DFT results

- wurtzite GaAs (space group P63mc), (10-10) surface, 14.1 Å film: DFT (PBE) surface energy per unit area 0.48 J/m2 [experimental value: GaAs (F-43m): surface energy 0.76 J/m² (single crystal, (110) face, double cantilever beam)]
- tetragonal CoHfNiSi2 (space group P4/nmm, #129): DFT (PBEsol) average DOS within approximately ±0.2 eV of the Fermi level 0.527 states/eV per atom
- rock-salt GaN (space group Fm-3m): MACE-MPA-0 (machine-learned potential) V/N 9.7 Å³ per atom [experimental value: GaN (P63mc): volume 11.52 Å³/atom (diffraction)]
- trigonal GeSi2Sn (space group P3m1, #156): DFT (PBEsol) computed HOMO-LUMO gap 0.000 eV
- monoclinic Si4TiV (space group P2_1/m, #11): LDA (VWN) computed band gap Eg 0.00 eV
- CCr2Ga MAX phase, (10-10) facet, slab thickness = 12.3 Å: DFT (PBEsol) vacuum work function 4.00 eV
- AlInGa2S6 (space group R3): PBE+D3(BJ) conduction-band effective mass 0.11 m_0
- Al2Mg, (0001)-oriented slab, roughly 7 Å in thickness, a {111} face of the cubic parent, outermost aluminum substituted with thallium: DFT (PBEsol) average distance from each atom to its closest neighbor 2.960 Å, z_max − z_min of the atomic positions 5.540 Å, distance from a substituent to the closest unsubstituted atom of the slab 3.255 Å
- monoclinic Al3As4Ga (space group Pm, #6): PBE0@PBE computed widest band gap in the vicinity of the Fermi level 2.372 eV, computed HOMO-LUMO gap 2.372 eV [experimental value: Ga0.25Al0.75As (alloy, F-43m): band gap 2.0 eV (300 K, indirect, Schottky barrier photoresponse)]
- hexagonal In2SSe (space group P6_3mc, #186), two-dimensional crystal, 2-layer: DFT (LDA) computed minimum direct band gap 1.045 eV
- Ca4Al6O13 (space group I-43m): DFT (PBE) a-axis length 8.874 Å [experimental value: a = 8.821 Å (powder diffraction)]
- monoclinic Cu3Ni2 (space group C2/m, #12), (001) facet, slab thickness = 10.6 Å: MACE-MPA-0 (machine-learned potential) surface energy per unit area 2.30 J/m2
- dhcp Co (space group P6_3/mmc, #194), (0001) facet, slab thickness = 9.9 Å: DFT (PBE) average DOS within approximately ±0.2 eV of the Fermi level 1.056 states/eV per atom, near-EF spin polarization -71.99 %, maximum local spin moment 1.760 μ_B
- HgPBr (space group Cm): PBE+D3(BJ) average interlayer spacing 5.125 Å
- tetragonal IrRu (space group P4/mmm, #123), (110) facet, slab thickness = 5.7 Å: DFT (PBE) vacuum work function 5.24 eV
- trigonal Se8Sn3Zr (space group P-3m1, #164), two-dimensional crystal, 1 monolayer: DFT (LDA) CBM depth below vacuum 6.00 eV